Computed values

Within MACE-MPA-0 (machine-learned potential), NiAl2 [C2/m] is found to have an atomic volume of 14 Å3/atom. Within PET-OMat-S (machine-learned potential), CuGe2As3 [Imm2] is found to have an atomic volume of 23 Å3/atom. Within PET-OMAD-S (machine-learned potential), LaRh2P2 [I4/mmm] is found to have an atomic volume of 17 Å3/atom. Nb2Cr3C2 [C2/m] was studied in HSE06, where its atomic volume equals 11 Å3/atom. YVGe [P4/nmm] was studied in r²SCAN, where its atomic volume equals 19 Å3/atom. Within LDA, Al2GaPAs2 [Imm2] is found to have an atomic volume of 21 Å3/atom. NiO2F [C2221] was studied in PBEsol, where its atomic volume equals 9 Å3/atom. MnAu6Cd2 [C2/m] was studied in HSE06 (remark: not the ground state), where its atomic volume equals 18 Å3/atom. LuPb2 [I4/mmm] was studied in r²SCAN, where its atomic volume equals 28 Å3/atom. Experiment gives it a volume of 30.03 Å³/atom (diffraction). Ti6Cu4In3Pb3 [Amm2] was studied in PET-OMat-S (machine-learned potential), where its atomic volume equals 18 Å3/atom. Nb2WSi3Ge3 [C2] was studied in PBEsol, where its atomic volume equals 15 Å3/atom. YTlSSe [P63mc] was studied in SevenNet-0 (machine-learned potential), where its atomic volume equals 28 Å3/atom. Within r²SCAN, Mg2CdO3 [Cc] is found to have an atomic volume of 13 Å3/atom. Within PET-OMat-S (machine-learned potential), FePd4Ni7 [P2/m] is found to have an atomic volume of 12 Å3/atom. Within r²SCAN, RhCo2Al3 [P4/mmm] is found to have an atomic volume of 12 Å3/atom. RuRh3Co5 [Fmm2] was studied in PBEsol, where its atomic volume equals 12 Å3/atom.